formula	space group	case	method	remark	result	lab value
orthorhombic Ca2Pt2Zn	Immm, No. 71	-	r2SCAN	-	formation energy -0.95 eV/atom	-
monoclinic In3Ga4SbAs6	Cm, No. 8	-	PBEsol	-	formation energy -0.21 eV/atom	-
tetragonal O	P42/mnm, No. 136	at 2 GPa	rev-vdW-DF2	-	net magnetic moment 1.00 μB/atom	-
tetragonal Ir2NiSn	P4/mmm, No. 123	-	LDA	-	bulk modulus 269 GPa	-
cubic Ti3Sn	Pm-3m, No. 221	+0.8% biaxial strain in the (001) plane	HSE06	-	volume 17.9 Å³/atom	-
tetragonal Al2Te3	I41md, No. 109	+2.4% uniaxial strain along [110]	CHGNet 0.3.0+D3(BJ) (machine-learned potential)	-	volume 31.9 Å³/atom	-
triclinic Sn2BiSbTe5	P1, No. 1	P1 order with 33% unlike pairs	PET-OMat-S (machine-learned potential)	-	volume 35.5 Å³/atom	-
tetragonal TiMnPd6	P4/mmm, No. 123	-	HSE06	-	net magnetic moment 0.57 μB/atom	-
trigonal LaNiO6Br	P312, No. 149	spins 120° spiral	r2SCAN	-	largest spin moment on one atom 1.642 μB; energy relative to the parallel start -6.171 meV per Ni atom	-
tetragonal Pt2Zr2O	P4/mmm, No. 123	-	BEEF-vdW	-	formation energy -1.15 eV/atom	-
stannite Cu2HgGeS4	I-42m	-2% biaxial strain in the (100) plane	PET-OMat-S (machine-learned potential)	-	energy relative to the unstrained cell 3.524 meV/atom; mean in-plane stress, positive in tension -1.380 GPa	-
monoclinic SnS2O8	C2/m, No. 12	at 2 GPa	evGW0@r2SCAN	-	calculated smallest direct gap 6.357 eV	-
rhombohedral Mg7S2Se2Te3	R3m, No. 160	-2.25% biaxial strain in the (11-20) plane	EV93	-	calculated band gap 2.20 eV	-
rhombohedral CaZrN2	R-3m, No. 166	on the lattice of SrZrN2	GW (G0W0@HSE06)	-	calculated band gap 1.51 eV	-
TlSe-type InGaSe2	I4/mcm	+1.6% uniaxial strain along [110]	HSE06	-	calculated smallest direct gap 0.362 eV; energy relative to the unstrained cell 0.658 meV/atom; uniaxial stress, positive in tension 0.499 GPa	-
tetragonal La4Ag3Au	P4/mmm, No. 123	-	BEEF-vdW	-	density of states within about 0.2 eV of the Fermi level 1.177 states/eV per atom	-
orthorhombic CaB4O7	Cmcm, No. 63	-	PBEsol	without LO-TO splitting	highest zone-center phonon frequency 1220 cm-1	-
monoclinic Li2CdSiS2Te2	C2, No. 5	on the lattice of Li2ZnSiS2Te2	SG4	-	calculated smallest direct gap 2.098 eV	-
theta-Al2O3	-	+2.4% uniaxial strain along [100]	HSE06	-	calculated band gap 6.52 eV	unstrained Al2O3 (θ, C2/m): band gap 7.4 eV
hexagonal SiSe2	P6322, No. 182	-	PBEsol	-	volume 33.4 Å³/atom	SiSe2 (Ibam): volume 28.25 Å³/atom (diffraction)
tetragonal WIrNi2	I4/mmm, No. 139	on the lattice of WCoNi2	LDA	-	density of states within about 0.2 eV of the Fermi level 0.649 states/eV per atom; mean Fermi velocity 4.018 10⁵ m/s; largest spin moment on one atom 0.000 μB	-
orthorhombic C12H8O4S4	C2221, No. 20	+1.2% biaxial strain in the (001) plane	sX-LDA	-	calculated smallest direct gap 2.108 eV	-
rhombohedral Nb2Fe3Sn2	R3m, No. 160	-	HSE06	-	volume 15.2 Å³/atom	-
trigonal WTa3Co7Cu	P3m1, No. 156	-	PET-OMat-S (machine-learned potential)	-	volume 12.6 Å³/atom	-